Simulation summary

Within LDA, CuAl2-type Zr$_{2}$Rh (remark: doubtful: it includes the strain energy of another functional's geometry) is found to have an energy of formation of -0.56 eV/atom.

Within LAK, W$_{2}$MnFe in P4/mmm (using the V$_{2}$MnFe cell parameters) (remark: doubtful) is found to have a mean Fermi velocity of 3.811 10⁵ m/s.

Mg$_{2}$SSe in P$\bar{4}$m2 was studied in vdW-DF2, where its volume equals 26.2 Å³/atom.

marcasite-type RuAs2 in Pnnm (+1% uniaxial strain along [010]) was studied in HSE06@PBE (remark: doubtful: the k-points may have missed a band edge, or a crossing of bands), where its theoretical band gap equals 1.06 eV. Experimentally, unstrained RuAs2 (Pnnm) has a band gap of 0.69 eV (powder, temperature-dependent resistivity).

CuSbC2O6 in R-3 was studied in PBE+D3(BJ), where its theoretical band gap equals 1.06 eV.

Ba$_{2}$TiSnO$_{6}$ in Amm2 (+2.4% uniaxial deformation along [100]) was studied in optB88-vdW, where its volume equals 14.3 Å³/atom.

chalcopyrite CdSnSb$_{2}$ (under biaxial strain of -1.5% in the (001) plane) was studied in optB88-vdW, where its volume equals 36.4 Å³/atom.

CoNi$_{3}$B$_{2}$ in Fmm2 (+3% uniaxial deformation along [001]) was studied in PBE, where its volume equals 8.9 Å³/atom.

Within HSE06, rock-salt scandium nitride (remark: doubtful: the step to a band edge, which was taken from another method's bands, may not hold here) is found to have a theoretical smallest direct gap of 2.021 eV. In experiments on it, the smallest direct gap is 2.1 eV (rock-salt).

Within PBEsol, cobalt(II) selenide in P6$_{3}$/mmc (-2.4% uniaxial deformation along [0001]) is found to have a lowest optical phonon at the zone centre (negative if imaginary) of 68.76 cm⁻¹.

TiPdSi$_{2}$ in Pmn2$_{1}$ (uniaxially strained by +3% along [100], zero transverse strain) was studied in PBEsol, where its density of states within about 0.2 eV of the Fermi level equals 0.471 states/eV per atom.

Within PBEsol, Mn$_{2}$SeTe in P$\bar{6}$m2 (under biaxial strain of -2.4% in the (0001) plane) is found to have a theoretical band gap of 0.00 eV. Experiment gives Mn2SeTe (alloy, P63mc) a band gap of 2.7 eV (film, UV-visible optical transmission).

Within optB88-vdW, cubic STO (-2% uniaxial deformation along [001]) is found to have a theoretical smallest direct gap of 2.189 eV. In the lab, unstrained SrTiO3 (cubic perovskite, Pm-3m) shows a smallest direct gap of 3.75 eV.

Within PBE, FeNiSbCl in P3m1 is found to have a net moment of 0.60 μB/atom.

Within LDA, Cd$_{2}$ZnSTe$_{2}$ in Imm2 (under biaxial strain of -2% in the (001) plane) is found to have a theoretical band gap of 0.45 eV.

Within RPBE, CuAu-ordered Ga$_{2}$PAs (using the Al$_{2}$PAs cell parameters) is found to have a theoretical band gap of 0.95 eV. In experiments on unstrained Ga2PAs (alloy, F-43m), the band gap is 2.0 eV (300 K).

Within PET-OMAD-S (machine-learned potential), InAlSb2 in P3m1 (-0.5% biaxial strain in the (0001) plane) is found to have an energy relative to the unstrained cell of 0.462 meV/atom and a mean in-plane stress, positive in tension of -0.468 GPa.

Within MEAM (force field), CoPt in Pm$\bar{3}$m is found to have a volume of 13.2 Å³/atom. As measured, CoPt (P4/mmm) has a volume of 13.34 Å³/atom (diffraction).

Within PBE, CoPt$_{2}$Ni$_{2}$Si$_{4}$ in P3m1 is found to have a lattice constant a of 3.941 Å, a lattice constant c of 9.622 Å, a density of 8.710 g/cm³, a mean distance to the nearest neighbour of 2.310 Å, a shortest distance from Si to its first shell of neighbours of 2.204 Å and a longest distance from Si to its first shell of neighbours of 2.667 Å.

PbZnTe$_{2}$ in I4/mcm was studied in r2SCAN, where its volume equals 28.6 Å³/atom.

A nanosheet of Al$_{2}$TeSe was studied in PBE0@PBE, where its theoretical band gap equals 3.22 eV.

TiSn$_{2}$ in I4/mcm was studied in LDA (remark: doubtful: it includes the strain energy of another functional's geometry), where its energy of formation equals -0.29 eV/atom.

Mg$_{3}$ZnSi$_{4}$As$_{8}$ in P1 was studied in PBEsol, where its mean electron mass equals 0.15 m_e.

Within LDA, ScAl3N4 in Pm-3m is found to have a hole mass (harmonic mean over directions) of 0.424 m_e.